{"compound": "Ag4VO4 (silver vanadium oxide)", "space_group": "I-4, #82", "method": "r2SCAN+rVV10", "computed VBM–CBM gap [eV]": 0.00}
{"compound": "MgIr4Al3", "space_group": "I4/mmm", "method": "r²SCAN", "volume [A^3/atom]": 13.6}
{"compound": "TiTa5AuGe (titanium tantalum gold germanide)", "space_group": "Pmm2, #25", "method": "r²SCAN", "volume [A^3/atom]": 17.2}
{"compound": "Hf1 N2 Te1 Th1", "space_group": "I4mm, #107", "method": "HSE06", "computed VBM–CBM gap [eV]": 1.23}
{"compound": "F1 Nb1 O2", "space_group": "Cc, #9", "method": "r²SCAN", "magnetic moment per atom [Bohr magnetons per atom]": 0.00}
{"compound": "NiSi4P3", "space_group": "Pmm2", "method": "PBEsol, Reuss's bound at 300 K", "Reuss lower bound on the bulk modulus at room temperature from GGA-PBEsol [GPa]": 104.4}
{"compound": "ZnAu2O4 (zinc gold oxide)", "space_group": "C2/c, #15", "system": "temperature: 300", "method": "r²SCAN", "κL along the highest-κ direction at room temperature (r2SCAN, BTE) [W/(m·K)]": 3.75, "lowest directional κL at room temperature (r2SCAN, phonon BTE) [W/(m·K)]": 2.55, "max-to-min anisotropy ratio of the phonon thermal conductivity at room temperature from r²SCAN BTE calculations": 1.47, "isotope-pure κph at room temperature, averaged over directions (BTE, r2SCAN) [W/(m·K)]": 2.99, "mean relative phonon linewidth at room temperature (r2SCAN) [%]": 3.2, "relative coherence contribution to the lattice thermal conductivity at room temperature (BTE, r2SCAN) [%]": 10}
{"compound": "Br1 Hg1 I1", "space_group": "Cmc2_1, #36", "method": "HSE06", "computed VBM–CBM gap [eV]": 2.96, "lab value": "Br1 Hg1 I1 (alloy, Cmc21): band gap 2.7 eV (approximate absorption edge from UV-vis diffuse reflectance)"}
{"compound": "Pd2PtTl3 intermetallic", "space_group": "Cmmm, #65", "method": "r²SCAN", "computed VBM–CBM gap [eV]": 0.00}
{"compound": "B1 C2 Zr2", "space_group": "I4/mmm, #139", "method": "r²SCAN", "flat-surface absorptance averaged over the solar spectrum [%]": 46, "−ε′/ε″ (532 nm)": 0.00, "R at 532 nm [%]": 47, "light transmittance τv of a layer of thickness 10 nm under daylight illumination [%]": 28}
{"compound": "LiTc2Rh3 intermetallic", "space_group": "Amm2, #38", "system": "non-spin-polarized", "method": "r²SCAN", "density ρ [g/cm³]": 10.42, "cohesive energy of the solid [eV/atom]": 5.12, "Fermi-level density of states [per eV per atom]": 0.84}
{"compound": "CsBSe2", "space_group": "Cmce", "method": "r2SCAN+rVV10", "density ρ [g/cm³]": 3.90, "E_hull (compound itself excluded from the hull) [meV/atom]": 21, "cohesive energy of the solid [eV/atom]": 3.91}
{"compound": "Li4HgSb2 (lithium mercury antimonide)", "space_group": "R-3m, #166", "method": "r2SCAN+rVV10", "magnetic moment per atom [Bohr magnetons per atom]": 0.00}
{"compound": "Nb2Pd2Ga", "space_group": "I4/mmm", "method": "r²SCAN", "formation energy per atom [eV/atom]": -0.41}
{"compound": "Na1 O3 Sb1", "space_group": "R-3c, #167", "method": "r²SCAN", "density ρ [g/cm³]": 5.60, "E_hull (compound itself excluded from the hull) [meV/atom]": 61, "cohesive energy of the solid [eV/atom]": 4.16, "lab value": "Na1 O3 Sb1 (brizziite, R-3): density 4.95 g/cm³ (calculated from X-ray cell)"}
{"compound": "LaY", "space_group": "I41/amd", "method": "PBEsol", "magnetic moment per atom [Bohr magnetons per atom]": 0.00}
{"compound": "CsBi2Br7 (cesium bismuth bromide)", "space_group": "P-1, #2", "method": "HSE06", "computed VBM–CBM gap [eV]": 3.67}
{"compound": "alpha-Li7VN4", "method": "Boltzmann equation in r2SCAN", "relative coherence contribution to the lattice thermal conductivity at room temperature (BTE, r2SCAN) [%]": 17, "Tr(κL)/3 at room temperature from DFT (r2SCAN) and the Boltzmann transport equation [W/(m·K)]": 5.73, "max-to-min anisotropy ratio of the phonon thermal conductivity at room temperature from r²SCAN BTE calculations": 1.19, "lowest directional κL at room temperature (r2SCAN, phonon BTE) [W/(m·K)]": 5.39, "average relative linewidth ⟨Γ/ω⟩ at room temperature from the r2SCAN phonon Boltzmann equation [%]": 3.3, "r2SCAN κph at room temperature for a crystallite size of 20 nm [W/(m·K)]": 3.6}
{"compound": "hcp PtH", "method": "r²SCAN", "formation energy per atom [eV/atom]": 0.28}
{"compound": "Rh3ZnAl2 intermetallic", "space_group": "P-3m1, #164", "method": "r²SCAN", "formation energy per atom [eV/atom]": -0.98}
{"compound": "Cl2 Xe1", "space_group": "Ibam, #72", "method": "r²SCAN", "Raman shift of the strongest line above 50 cm⁻¹ [cm⁻¹]": 501, "Raman efficiency of the most intense line above 50 cm⁻¹ [10⁻⁹ per cm and steradian]": 2349.0, "total Raman dS/dΩ (non-LO modes with ω > 50 cm⁻¹) [10⁻⁹ per cm and steradian]": 4431.5, "area of the strongest Raman peak normalized to the total area above 50 cm⁻¹ (LO phonons omitted) [%]": 53, "maximum phonon frequency ω_max at the Gamma point (no NAC) [cm⁻¹]": 501}
{"compound": "Zn2SeBr2", "space_group": "P-4m2", "method": "DD-RSH-CAM with spin-orbit coupling", "computed difference between the lowest direct and fundamental band gaps (E_dir − Eg) in DD-RSH-CAM [eV]": 0.00}
{"compound": "PtBi2 intermetallic", "space_group": "Fm-3m, #225", "method": "r²SCAN", "volume [A^3/atom]": 26.4, "lab value": "PtBi2 (Pa-3): volume 25.08 Å³/atom (diffraction)"}
{"compound": "Ni3SnBiS2", "space_group": "R-3m", "method": "r²SCAN", "formation energy per atom [eV/atom]": -0.32}
{"compound": "Pb6O(BO3)3F", "space_group": "Pbcm", "method": "r2SCAN, of the electrons alone, at long wavelengths", "refractive index n": 2.051, "double refraction": 0.093}
{"compound": "B1 Br2 In1 O3 Zn2", "space_group": "R3, #146", "method": "HSE06, on the structure from r2SCAN, of the electrons alone", "n (HSE06)": 1.761, "Δn (HSE06)": 0.028}
{"compound": "Ba2 Cl1 Cs1 S4 Sn1", "space_group": "P2_1/c, #14", "method": "r2SCAN+rVV10", "volume [A^3/atom]": 30.7, "lab value": "volume 30.44 Å³/atom (153 K, diffraction)"}
{"compound": "Ca3PCl3 perovskite", "method": "HSE06", "computed VBM–CBM gap [eV]": 2.75}
{"compound": "valentinite (Sb2O3)", "method": "r²SCAN", "effective hole mass mh* along the direction of largest mass [m0]": 1.62, "energy separation between the highest and second-highest valence bands at the VBM k-point [eV]": 0.22, "minimum energy separation to the next conduction band for states near the CBM [eV]": 0.00, "minimum splitting between the top two valence bands near the VBM [eV]": 0.11, "abs(Ec↑ − Ec↓) [eV]": 0.00, "abs(Ev↑ − Ev↓) [eV]": 0.00}
{"compound": "Cd2 P2 Se6", "space_group": "R-3, #148", "method": "a calculation of effective masses (r2SCAN on HSE06+D3's structure, without spin-orbit coupling)", "effective hole mass mh* along the direction of smallest mass [m0]": 0.71, "effective hole mass mh* along the direction of largest mass [m0]": 36.53, "energy separation between the highest and second-highest valence bands at the VBM k-point [eV]": 0.41, "minimum energy separation to the next conduction band for states near the CBM [eV]": 0.80, "minimum splitting between the top two valence bands near the VBM [eV]": 0.17, "abs(Ec↑ − Ec↓) [eV]": 0.00}
{"compound": "Li5Cu5Zn6Ga4 intermetallic", "space_group": "I-4, #82", "method": "r²SCAN", "volume [A^3/atom]": 12.9}
{"compound": "Br2 I1 Li3", "space_group": "P-3m1, #164", "method": "r²SCAN", "computed VBM–CBM gap [eV]": 4.36}